Computed values

- corundum-type Mg4Ta2O9 (P-3c1), +3% biaxial strain in the (11-20) plane: PET-OMat-S (machine-learned potential) elastic strain energy 15.94 meV per atom, average in-plane stress (tensile positive) 7.331 GPa
- AuBiPdSn (#156), with the lattice vectors of AuCuSnBi: GGA-PBE (remark: doubtful) Fermi velocity averaged over the Fermi surface 7.895 10⁵ m/s
- NbO5Ta (#107): GGA-PBE enthalpy of formation -2.64 eV per atom
- berlinite-type gallium phosphate, -1.5% (0001) biaxial strain: HSE06@PBE theoretical smallest direct gap 6.484 eV; vs observed: unstrained GaPO4 (P3121): band gap = 7.1 eV
- rock-salt calcium oxide: r²SCAN cell length a 4.809 Å, density 3.349 g cm⁻³, average nearest-neighbor distance 2.405 Å, d_min(Ca–first shell) 2.405 Å, longest Ca–X distance (X = first-shell neighbor) 2.405 Å; vs observed: a = 4.799 Å (lime, cubic), density = 3.3 g/cm³ (298 K)
- FeHf2NbO8 (#35): GGA-PBE (remark: doubtful: it includes the strain energy of another functional's geometry) enthalpy of formation -2.70 eV per atom
- CNNb2 (#123): GGA-PBEsol mean atomic volume 10.7 Å3/atom
- MgZn2O3 (P3m1), -3% uniaxial strain along [1-100]: rigid-ion Morse (force field) elastic strain energy 3.115 meV per atom, applied uniaxial stress (σ > 0 for tension) -2.720 GPa
- GeO4Ti (#65), with the lattice vectors of ZrGeO4: GGA-PBE theoretical smallest direct gap 0.886 eV
- GeO2Sr, freestanding sheet: r²SCAN IP 3.45 eV
- zinc-blende indium antimonide (#216), +3% biaxial (001) strain at constant perpendicular cell length: r²SCAN theoretical Eg 0.00 eV; vs observed: unstrained InSb (cubic, F-43m): band gap = 0.18 eV (300 K)
- Ge2N4Sn (#11): MACE-MPA-0 (machine-learned potential) Debye temperature derived from elastic moduli 425.5 K
- Cs2I6InSc (#225): GGA-PBE enthalpy of formation -1.37 eV per atom
- Ge5Pb2Si3 (#119): GGA-PBEsol enthalpy of formation 0.19 eV per atom
- HfSe6SnZr (#156), +1% (0001) biaxial strain: PBE+D3(BJ) cell length a 3.800 Å, c-axis length 18.11 Å, density 6.323 g cm⁻³, average nearest-neighbor distance 2.700 Å, d_min(Hf–first shell) 2.684 Å, longest Hf–X distance (X = first-shell neighbor) 2.685 Å
- Na2PdH4 (I4/mmm): DFT-LDA mean atomic volume 12.1 Å3/atom
- Co3Fe2Pt3 (#115): GGA-PBEsol total magnetic moment per atom 1.48 μ_B/atom
- K4NiPt (#166): GGA-PBEsol theoretical Eg 0.00 eV
- O5TiW (#6): optB88-vdW hole effective mass (harmonic mean over directions) 1.895 m_0
- natrite (sodium carbonate), -1.5% (001) biaxial strain: DFT-LDA theoretical smallest direct gap 3.938 eV
- In4PSb3 (#215): PET-OMAD-S (machine-learned potential) lowest optical phonon frequency at Γ (imaginary shown as negative) 42.25 cm-1
- Ge2Ni3PdSi2 (#6): SevenNet-l3i5 (machine-learned potential) enthalpy of formation -0.42 eV per atom
- yttrium niobate (#119), -1.2% (100) biaxial strain: GGA-PBE theoretical smallest direct gap 2.361 eV; vs observed: unstrained YNbO4 (C2/c): band gap = 4.4 eV (transmittance)
- Ge6SSe2Te3 (#12), at a pressure of 1.5 GPa: vdW-DF-cx mean atomic volume 23.8 Å3/atom
- Co6TaW (#123): GGA-PBE theoretical Eg 0.00 eV
- hexagonal dicobalt germanide (#194): TPSS DOS within ~0.2 eV of EF 0.963 states/eV per atom
- CS2Sn2 (#139): PBE+D3(BJ) enthalpy of formation 0.37 eV per atom
- Pt4SSe4Te3 (#156), +1.5% (0001) biaxial strain: r²SCAN theoretical Eg 0.00 eV
- Ba3Hf3Al2O2 (P-4m2): GGA-PBE enthalpy of formation -0.72 eV per atom
- CaPb2Sn (#123): r²SCAN DOS within ~0.2 eV of EF 0.330 states/eV per atom
- Al3NiPt (#156), at a pressure of 8 GPa: CHGNet 0.3.0 (machine-learned potential) mean atomic volume 14.3 Å3/atom
- F10HfPb3 (#47): DFT-LDA mean atomic volume 13.2 Å3/atom